DFT results

We ran r2SCAN meta-GGA on CdAl4P4Se (R3m) and found that its volume per atom is 21.8 Å³ per atom.
When C10H5F5Fe (P2_1/m, monoclinic) (under 3 GPa) is calculated with rVV10, the volume per atom is 9.2 Å³ per atom. Experiment gives C10H5F5Fe (P21/m) at ambient pressure a volume of 10.81 Å³/atom (100 K, diffraction).
When SbB3N4 (Cm, monoclinic) is calculated with r²SCAN+rVV10 (remark: without LO-TO splitting), the highest-frequency Γ mode without LO–TO splitting is 1407 cm⁻¹.
We ran r2SCAN meta-GGA on CuAg2S2 (P2_1/c, monoclinic) (under 16 GPa) and found that its DOS within ~0.2 eV of EF is 0.324 states/eV per atom.